First-principles data

r²SCAN+U gives mcconnellite (cuprous chromite) a compression modulus of 174 GPa. When CuCrO2 (R-3m) is measured, the bulk modulus is 156.7 GPa (powder, high-pressure X-ray diffraction).
r²SCAN+rVV10 predicts that Li4Au (I4/m) has a mean atomic volume of 15.8 Å^3/atom.
r2SCAN meta-GGA predicts that Lu3Si2 (P4/mbm) has a density ρ of 8.92 g/cc, an energy above the lowest-energy combination of other phases of 41 meV atom⁻¹, a cohesive energy E_c of 5.20 eV/atom and a D(E_F) of 0.72 per eV per atom.
DFT-LDA predicts that Ta3V2Si3B (P6_3/mcm) has a compression modulus of 242 GPa.
r2SCAN meta-GGA predicts that MgAl6SiAs8(110) (P-42_1m) has a surface energy per unit area of 0.82 J/m2.
band alignment in G0W0 (on r²SCAN's bands) gives the (001) surface of CdZn3P8 (C2) an IP (G0W0) of 5.26 eV and a one-shot GW electron affinity at the most stable facet of 3.17 eV.
r2SCAN meta-GGA gives the (010) surface of La2Pb5Sn3 (Cmmm) a vacuum work function of 3.93 eV.
r2SCAN meta-GGA predicts that Ta2SiB2 (Pmmn) has a mean atomic volume of 11.4 Å^3/atom.
a learned potential, on a structure that the potential relaxed and DFT didn't predicts that CsPtGa6 (P4/mmm) has a volume after relaxation with a machine-learning interatomic potential instead of DFT of 21.03 Å^3/atom, a ΔE_f with both energy and relaxation from an ML potential instead of DFT of -0.269 eV/atom and a ΔE_MLIP vs. competing phases (MLIP-relaxed, not DFT-relaxed) of 78 meV atom⁻¹.
HSE06+D3 gives CsBeSbSiTe2 (P222_1) a formation energy from the elements of -0.40 eV/atom.
r2SCAN meta-GGA predicts that Ba2Pd2Zn (Immm) has an average energy of a set of vacancies of 0.78 eV.
r2SCAN meta-GGA predicts that Sc3CoSi2 (Pnma) has a compression modulus of 87 GPa.
r²SCAN+rVV10 gives Zn2ReAs3O13 (P-3) a mean atomic volume of 11.0 Å^3/atom.
r2SCAN meta-GGA gives SrPtO3 (Pnma) a shear modulus of elasticity of 41 GPa and an elastic modulus of 106 GPa.
r2SCAN meta-GGA predicts that spinel magnesium gallate has a density ρ of 5.22 g/cc, an energy above the lowest-energy combination of other phases of 20 meV atom⁻¹ and a cohesive energy E_c of 5.05 eV/atom. When it is measured, the density is 5.298 g/cm³ (spinel, X-ray density).
r2SCAN meta-GGA gives Zr6Au3C4 (P6_3/mmc) a compression modulus of 166 GPa.